First-principles data

Within r2SCAN+SOC, tantalum phosphide in #194 is found to have a calculated band gap of 0.0 eV. Measurements on TaP (I41md) find a band gap of 0 eV (metallic, no gap).
zinc-blende SiGe in F-43m (-0.5% biaxial strain in the (001) plane) was studied in GW (G₀W₀@PBEsol), where its calculated band gap equals 0.9 eV. In the lab, Si0.5Ge0.5 (alloy, amorphous) shows an optical gap of 1.45 eV (film, hydrogenated a-Si,Ge:H, about 50 at.% Ge, glow discharge, Tauc plot).